Sr2GeO4 in P21/c by DFT (r2SCAN) -> density 4.96 g/cm³, energy above competing phases -51 meV/atom, cohesive energy 5.44 eV/atom
Zr<sub>6</sub>MnZn<sub>5</sub>(011) surface in Immm, no spin by DFT (r2SCAN) -> surface energy 1.84 J/m2
Ruddlesden-Popper strontium orthotitanate in I4/mmm by HSE06 with independent particles -> Abbe number on HSE06's bands 26.0, electronic permittivity by independent particles on HSE06's bands 4.02, absorption coefficient at 193 nm on HSE06's bands 45.16 per μm; vs measured: electronic permittivity 4.5 (powder, infrared reflectivity fit)
NdMg4Ga2 in Cmmm by Meep, on r2SCAN -> wire-grid extinction ratio at 365 nm 25.7 dB, wire-grid transmittance at 365 nm 73 %
Mg<sub>2</sub>ZnBN<sub>3</sub> in P6<sub>3</sub>/mmc, temperature: 300, mass of: Zn, mass: 24.3 by Boltzmann equation in r2SCAN, with Zn's mass set to 24.3 -> share of the lattice thermal conductivity that is tunnelling between modes at 300 K by the Boltzmann equation in r2SCAN, with one element's mass changed 0.67 %, share of the heat-carrying phonons' scattering that is by four-phonon collisions at 300 K by the Boltzmann equation in r2SCAN, with one element's mass changed 9.2 %, free path beyond which half of the heat is carried at 300 K by the Boltzmann equation in r2SCAN, with one element's mass changed 60.1 nm, lattice thermal conductivity along a at 300 K by the Boltzmann equation in r2SCAN, with one element's mass changed 49.34 W/(m K), lattice thermal conductivity along b at 300 K by the Boltzmann equation in r2SCAN, with one element's mass changed 49.34 W/(m K), lattice thermal conductivity along c at 300 K by the Boltzmann equation in r2SCAN, with one element's mass changed 21.87 W/(m K)
strontium aluminate in P2<sub>1</sub> by r2SCANh -> static permittivity 8.7
BeAl<sub>2</sub>SiN<sub>4</sub> in Pc by DD-r2SCANH -> excess of the least direct gap over the band gap by DD-r2SCANH 0.09 eV
BaPtGaSn<sub>2</sub> in I4mm by DFT (r2SCAN) -> net moment 0.00 μB/atom
Rh2As in Pnma by DFT-PBEsol -> volume 14.0 Å³/atom
Y<sub>4</sub>GaN<sub>3</sub> in P6<sub>3</sub>/mmc by DFT (r2SCAN) -> bulk modulus 123 GPa
Lu<sub>2</sub>CoGe<sub>2</sub> in C2/m by DFT (r2SCAN) (remark: the magnetic order is undecided) -> largest atomic moment 0.39 μB, magnetisation 0.00 T, size of the spin polarisation at Fermi level 0.00 %, lead of parallel spins over the best other order -1 meV per magnetic atom
Ge<sub>2</sub>Te<sub>3</sub> in P-31m by optB86b-vdW -> density 5.97 g/cm³, energy above competing phases 48 meV/atom, states at Fermi level 0.43 per eV per atom
ThMn<sub>2</sub>Ge<sub>2</sub> in I4/mmm by r2SCAN, from the optical spectrum -> plasma energy of the free electrons 2.36 eV
PbTiO3 in R-3 by HSE06+D3 -> highest vibration at Γ, without the longitudinal shift, in HSE06 718 cm⁻¹, share of the strongest infrared line in the strength of all, in HSE06 37 %, strength of the strongest infrared line in HSE06 2793 km/mol per formula unit, strength per volume of all the infrared lines in HSE06 101.91 km/mol per Å³; vs measured: PbTiO3 (tetragonal, P4mm): highest zone-centre phonon 794 cm⁻¹ (single crystal, A1(LO3) mode, Raman)
RbYTe<sub>2</sub> in P6<sub>3</sub>/mmc by hybrid DFT (HSE06) -> calculated band gap 2.04 eV
Ca2Fe7O11 in C2/m by Meep, on r2SCAN+U with the gap of HSE06 -> wire-grid extinction ratio at 365 nm 6.8 dB, wire-grid transmittance at 365 nm 84 %